Crystal, Symmetry, Case, Theory, Remark, Result, experiment
Al2Cu, P-3m1, uniaxially strained by +1.5% along [1-100], PET-MAD-S 1.6 (machine-learned potential), -, wavenumber of the lowest-lying optical phonon at the Brillouin zone centre (negative if imaginary) 155.4 cm⁻¹, -
β-Si3N4, -, uniaxially strained by +1% along [0001], PBE, -, wavenumber of the lowest-lying optical phonon at the Brillouin zone centre (negative if imaginary) 174.7 cm⁻¹; average high-frequency dielectric constant 4.280; mean long-wavelength refractive index 2.069; optical anisotropy Δn (n_e − n_o) 0.029, "Si3N4 (β, P63/m): refractive index = 2.05 (at 589 nm, least principal value, depends strongly on additives or impurities); unstrained Si3N4 (P63/m): electronic permittivity = 4"
MoS2, -, "sheet, +1.5% uniaxial strain in its plane, at right angles to a shortest lattice vector", REBO (force field), -, wavenumber of the lowest-lying optical phonon at the Brillouin zone centre (negative if imaginary) 281.8 cm⁻¹, -
MoCuCo2, P4/mmm, -, PBE, -, wavenumber of the lowest-lying optical phonon at the Brillouin zone centre (negative if imaginary) 156.6 cm⁻¹, -
RbScRu2O6, I-42m, -, SevenNet-l3i5 (machine-learned potential), -, wavenumber of the lowest-lying optical phonon at the Brillouin zone centre (negative if imaginary) -173.9 cm⁻¹, -
Pt2Co3Ni3, P4mm, -, SevenNet-l3i5 (machine-learned potential), -, wavenumber of the lowest-lying optical phonon at the Brillouin zone centre (negative if imaginary) 94.61 cm⁻¹, -
ordered MoSSe0.75Te0.25, Pm, -, GFN1-xTB (tight binding), doubtful: it relaxed to a cell whose proportions differ from the given one's by over 8%, wavenumber of the lowest-lying optical phonon at the Brillouin zone centre (negative if imaginary) 24.65 cm⁻¹, -
Ca2AuN, Fm-3m, -, MACE-MPA-0 (machine-learned potential), -, wavenumber of the lowest-lying optical phonon at the Brillouin zone centre (negative if imaginary) -57.15 cm⁻¹, -
KNaSe, Pnma, -, PBEsol, -, wavenumber of the lowest-lying optical phonon at the Brillouin zone centre (negative if imaginary) 67.97 cm⁻¹; average high-frequency dielectric constant 4.091; mean long-wavelength refractive index 2.023, -
ordered CdS0.5Te0.5, P3m1, -, PBEsol, -, wavenumber of the lowest-lying optical phonon at the Brillouin zone centre (negative if imaginary) 29.10 cm⁻¹, -
MoSe2, -, freestanding sheet, SCAN, -, wavenumber of the lowest-lying optical phonon at the Brillouin zone centre (negative if imaginary) 169.7 cm⁻¹, -
MnFePt6, P4/mmm, -, PET-OMat-S (machine-learned potential), -, wavenumber of the lowest-lying optical phonon at the Brillouin zone centre (negative if imaginary) 75.61 cm⁻¹, -
WNi, P4/mmm, -, CHGNet 0.3.0 (machine-learned potential), -, wavenumber of the lowest-lying optical phonon at the Brillouin zone centre (negative if imaginary) 124.6 cm⁻¹, -
ordered GaP0.5Sb0.5, P-4m2, -, LDA, -, wavenumber of the lowest-lying optical phonon at the Brillouin zone centre (negative if imaginary) 62.77 cm⁻¹, -
TiSi, Cmmm, -, LDA, -, wavenumber of the lowest-lying optical phonon at the Brillouin zone centre (negative if imaginary) 147.0 cm⁻¹, -
rutile-type ZrO2, -, -, rigid-ion Morse (force field), -, wavenumber of the lowest-lying optical phonon at the Brillouin zone centre (negative if imaginary) 145.5 cm⁻¹, -
ordered Cd0.5Zn0.5Se, P-4m2, -, PBE, -, wavenumber of the lowest-lying optical phonon at the Brillouin zone centre (negative if imaginary) 53.32 cm⁻¹, -
hcp Al, P63/mmc, +4.5% shear strain between [1-100] and [11-20], EAM (force field), -, wavenumber of the lowest-lying optical phonon at the Brillouin zone centre (negative if imaginary) 123.9 cm⁻¹, -
Sn5ZnSSe5, Pm, -, PET-OMat-S (machine-learned potential), -, wavenumber of the lowest-lying optical phonon at the Brillouin zone centre (negative if imaginary) 29.42 cm⁻¹, -
TiVMnCu, P4mm, -, PET-OMat-S (machine-learned potential), -, wavenumber of the lowest-lying optical phonon at the Brillouin zone centre (negative if imaginary) 153.4 cm⁻¹, -
Pb2MgS2Se, P-3m1, +2% (0001) biaxial strain, rev-vdW-DF2, doubtful, wavenumber of the lowest-lying optical phonon at the Brillouin zone centre (negative if imaginary) -247.7 cm⁻¹, -
ordered Sn0.8Si0.2Se2, P-3m1, -, optB88-vdW, -, wavenumber of the lowest-lying optical phonon at the Brillouin zone centre (negative if imaginary) 15.74 cm⁻¹, -
LiInS2, P3m1, -, PBE, -, wavenumber of the lowest-lying optical phonon at the Brillouin zone centre (negative if imaginary) 58.75 cm⁻¹, -
ordered Hg0.5Zn0.5S0.5Te0.5, P3m1, external pressure of 3 GPa, Stillinger-Weber (force field), -, wavenumber of the lowest-lying optical phonon at the Brillouin zone centre (negative if imaginary) 65.58 cm⁻¹, -
rock-salt YSe, Fm-3m, -1.2% (001) biaxial strain, PBEsol, -, wavenumber of the lowest-lying optical phonon at the Brillouin zone centre (negative if imaginary) 208.1 cm⁻¹, -
fluorite-type SrCl2, -, "(001) in-plane biaxial strain of +2%, no out-of-plane cell relaxation", PBEsol, -, wavenumber of the lowest-lying optical phonon at the Brillouin zone centre (negative if imaginary) 125.6 cm⁻¹; average high-frequency dielectric constant 2.957; mean long-wavelength refractive index 1.720; optical anisotropy Δn (n_e − n_o) -0.004, "unstrained SrCl2 (Fm-3m): refractive index = 1.6; unstrained SrCl2 (fluorite, Fm-3m): electronic permittivity = 2.72 (low temperature)"
Fe2Ni5, R-3m, -, MACE-MPA-0 (machine-learned potential), -, wavenumber of the lowest-lying optical phonon at the Brillouin zone centre (negative if imaginary) 61.25 cm⁻¹, -
ordered Ge0.25Si0.75, P-4m2, +2.4% (100) biaxial strain, Tersoff (force field), -, wavenumber of the lowest-lying optical phonon at the Brillouin zone centre (negative if imaginary) 208.4 cm⁻¹, -
Nb3Mo3C4, P4mm, -, MACE-MPA-0 (machine-learned potential), -, wavenumber of the lowest-lying optical phonon at the Brillouin zone centre (negative if imaginary) 81.12 cm⁻¹, -
SrTiO3, Amm2, -, PBE, -, wavenumber of the lowest-lying optical phonon at the Brillouin zone centre (negative if imaginary) -47.36 cm⁻¹; average high-frequency dielectric constant 5.918; mean long-wavelength refractive index 2.433, "SrTiO3 (Pm-3m): electronic permittivity = 6.2 (from n squared), refractive index = 2.49 (average index)"
LaAlH6, R-3m, -0.5% (0001) biaxial strain, MACE-MPA-0+D3(BJ) (machine-learned potential), -, wavenumber of the lowest-lying optical phonon at the Brillouin zone centre (negative if imaginary) -288.3 cm⁻¹, -
MgYAuPb, F-43m, +1% (001) biaxial strain, SevenNet-0 (machine-learned potential), -, wavenumber of the lowest-lying optical phonon at the Brillouin zone centre (negative if imaginary) 47.58 cm⁻¹, -